## Magnéli phase W₁₀O₂₉
hybrid DFT (HSE06) results
remark: doubtful: the cell isn't fully relaxed
volume per atom: 13.7 Å³/atom
measured: volume = 13.67 Å³/atom (diffraction)

## Nb₂CaSe₆ (C2/m)
MACE-MPA-0 (machine-learned potential) results
remark: without LO-TO splitting
highest-frequency Γ mode without LO–TO splitting: 257 cm-1

## Ni₆IrFe (P4/mmm)
DFT (LDA) results
near-Fermi-level density of states (DOS, window half-width ≈ 0.2 eV): 1.560 states/eV per atom
spin polarization ratio near the Fermi energy: -36.81 %
GH: 106.0 GPa
modulus of elasticity (Hill average): 280.0 GPa
elastic constant C11: 435.6 GPa
elastic constant C12: 137.2 GPa

## TiGe (P2₁3)
hybrid DFT (HSE06) results
near-Fermi-level density of states (DOS, window half-width ≈ 0.2 eV): 0.600 states/eV per atom